Within DFT-PBEsol, TaCo<sub>6</sub>GeSi (space group No. 174) (AFM stacking of FM (0001) layers) is found to have a D(E) averaged from about 0.2 eV below to about 0.2 eV above E<sub>F</sub> of 1.248 states/eV per atom, a max. atomic spin moment m<sub>s</sub> of 0.000 μ_B and a relative energy (reference: run with ferromagnetic initial moments) of 5.33 meV per Co atom. MoSeTe (space group No. 187) was studied in DFT (LDA), where its bulk modulus equals 50 GPa. Within PW91, HfGeO<sub>4</sub> (space group No. 65) is found to have a hole effective mass (harmonic mean over directions) of 1.591 m₀. ZrSiC<sub>2</sub> (space group No. 156) (biaxially strained by +0.8% in the (0001) plane) was studied in DFT (r2SCAN), where its ε<sub>zz</sub> (z normal to the (0001) plane) equals -0.394 %. IrLaKO<sub>4</sub> (space group No. 107) (biaxially strained by +0.75% in the (110) plane) was studied in DFT-PBEsol, where its lattice constant a equals 3.906 Å, its length of lattice vector c equals 12.61 Å, its density equals 7.499 g cm⁻³, its mean nearest-neighbour distance equals 2.114 Å, its shortest Ir nearest-neighbour distance equals 1.974 Å and its longest Ir bond length in the first coordination shell equals 2.064 Å. Measurements on In0.5Ga0.5N (alloy, wurtzite, P63mc) find a band gap of 1.75 eV (film, 295 K, optical absorption). Within HSE06@PBE, ordered In<sub>0.5</sub>Ga<sub>0.5</sub>N (space group No. 31) is found to have a computed smallest direct gap of 1.273 eV. Within DFT-PBEsol, VCa<sub>3</sub>O<sub>4</sub> (space group No. 221) is found to have a bulk modulus of 131 GPa. ScYSb<sub>4</sub> (space group No. 38) (P = 1 GPa) was studied in DFT-PBE, where its volume per atom equals 26 Å^3/atom. Within PET-OMAD-S (machine-learned potential), GaIn<sub>2</sub>Se<sub>3</sub> (space group No. 164) is found to have an E<sub>f</sub> of -0.4 eV atom⁻¹. In the lab, unstrained GeFe2O4 (Fd-3m) shows a volume of 10.63 Å³/atom (diffraction). Within MACE-MPA-0 (machine-learned potential), GeFe<sub>2</sub>O<sub>4</sub> (space group No. 227) (biaxially strained by +1.2% in the (110) plane) is found to have a volume per atom of 11 Å^3/atom. Within DFT-PBEsol, NbTi<sub>2</sub>Hf<sub>2</sub>N<sub>5</sub> (space group No. 8) (uniaxial strain ∥ [001]: +1%) is found to have a lattice constant a of 9.819 Å, a unit-cell parameter b of 4.361 Å, a length of lattice vector c of 6.979 Å, a density of 9.740 g cm⁻³, a mean nearest-neighbour distance of 2.146 Å and a shortest N nearest-neighbour distance of 2.087 Å. AgAs2CuS2 (space group Pmc21, No. 26) (+0.8% uniaxial strain along [100]) was studied in DFT-PBEsol, where its lattice constant a equals 3.857 Å, its unit-cell parameter b equals 5.630 Å, its length of lattice vector c equals 11.48 Å, its density equals 5.134 g cm⁻³, its mean nearest-neighbour distance equals 2.301 Å and its shortest Cu nearest-neighbour distance equals 2.266 Å.